Computed values

compound & symmetry & case & functional & result & expt. \\
\hline
aluminium monotelluride & No. 166 & -0.75% biaxial strain in the (0001) plane & r2SCAN+D3(BJ) & lattice constant a 4.061 Å; lattice constant c 26.04 Å; density 4.141 g/cm³; mean distance to the nearest neighbour 2.604 Å; shortest distance from Al to its first shell of neighbours 2.542 Å; longest distance from Al to its first shell of neighbours 2.666 Å & - \\
ordered TiS0.5Se0.5Te & No. 156 & -2.4% biaxial strain in the (0001) plane & r2SCAN+rVV10 & lattice constant a 3.530 Å; lattice constant c 13.02 Å; density 5.461 g/cm³; mean distance to the nearest neighbour 2.558 Å; shortest distance from S to its first shell of neighbours 2.392 Å; longest distance from S to its first shell of neighbours 2.392 Å & - \\
AuCs5O2Se & No. 123 & - & DFT-r2SCAN & lattice constant a 5.899 Å; lattice constant c 9.699 Å; density 4.784 g/cm³; mean distance to the nearest neighbour 2.734 Å; mean distance from O to its nearest neighbour 2.003 Å & - \\
δ-gallia & - & at 4.5 GPa & DFT-r2SCAN & lattice constant a 9.202 Å; density 6.391 g/cm³; mean distance to the nearest neighbour 1.925 Å; shortest distance from O to its first shell of neighbours 1.920 Å; longest distance from O to its first shell of neighbours 2.025 Å; change in volume -1.992 % & Ga2O3 (Ia-3): a = 9.255 Å (film, X-ray diffraction); Ga2O3 (α, R-3c) at ambient pressure: density 6.44 g/cm³ (X-ray density) \\
ordered GeS0.5Te1.5 & No. 8 & - & r2SCAN+D3(BJ) & lattice constant a 11.57 Å; lattice constant b 6.392 Å; lattice constant c 6.647 Å; density 4.596 g/cm³; mean distance to the nearest neighbour 2.424 Å; β of the conventional cell 124.6 ° & - \\
Pd2PtMg & No. 123 & +1% biaxial strain in the (001) plane & DFT-r2SCAN & lattice constant a 3.991 Å; lattice constant c 3.832 Å; density 11.76 g/cm³; mean distance to the nearest neighbour 2.767 Å; shortest distance from Pt to its first shell of neighbours 2.767 Å; longest distance from Pt to its first shell of neighbours 2.822 Å & - \\
SnCa2Te3 & No. 71 & -1% uniaxial strain along [010] & DFT-r2SCAN & lattice constant a 4.524 Å; lattice constant b 6.321 Å; lattice constant c 13.63 Å; density 4.956 g/cm³; mean distance to the nearest neighbour 3.161 Å; shortest distance from Sn to its first shell of neighbours 3.161 Å & - \\
AgLiCl2 & No. 115 & - & DFT-PBEsol & lattice constant a 4.023 Å; lattice constant c 5.606 Å; density 3.399 g/cm³; mean distance to the nearest neighbour 2.411 Å & - \\
Al2BeTe3Se & No. 1 & +1.5% uniaxial strain along [100] & DFT-r2SCAN & lattice constant a 5.850 Å; lattice constant b 5.747 Å; lattice constant c 7.034 Å; density 4.502 g/cm³; mean distance to the nearest neighbour 2.415 Å; shortest distance from Te to its first shell of neighbours 2.477 Å & - \\
InK4I3Br2 & No. 12 & +1% uniaxial strain along [010] & DFT-r2SCAN & lattice constant a 15.38 Å; lattice constant b 6.973 Å; lattice constant c 10.89 Å; density 3.257 g/cm³; mean distance to the nearest neighbour 3.362 Å; shortest distance from In to its first shell of neighbours 3.450 Å & - \\
ordered Ga0.25Al0.75N & No. 156 & +1.2% uniaxial strain along [0001] & DFT-r2SCAN & lattice constant a 3.118 Å; lattice constant c 10.20 Å; density 3.998 g/cm³; mean distance to the nearest neighbour 1.903 Å; shortest distance from Ga to its first shell of neighbours 1.928 Å; longest distance from Ga to its first shell of neighbours 1.981 Å & - \\
GaPt2Zr2Sb & No. 122 & +1.6% uniaxial strain along [110] & DFT-r2SCAN & lattice constant a 6.334 Å; lattice constant c 12.48 Å; density 10.13 g/cm³; mean distance to the nearest neighbour 2.682 Å; shortest distance from Pt to its first shell of neighbours 2.660 Å; longest distance from Pt to its first shell of neighbours 2.803 Å & - \\